First-principles data

β-cristobalite silica (Fd-3m) by Vashishta (force field) => atomic volume 17.3 Å³/atom [experimental value: volume 15.04 Å³/atom (diffraction)]
211 MAX phase vanadium aluminum carbide by DFT (LDA) => atomic volume 11.5 Å³/atom
ordered MoSe0.25S1.75 (Cm), biaxially strained by +2.25% in the (001) plane by PBE+D3(BJ) => atomic volume 18.2 Å³/atom
BiCdO2Cl, free-standing 2D crystal by WC (remark: doubtful) => electron band mass 1.55 m₀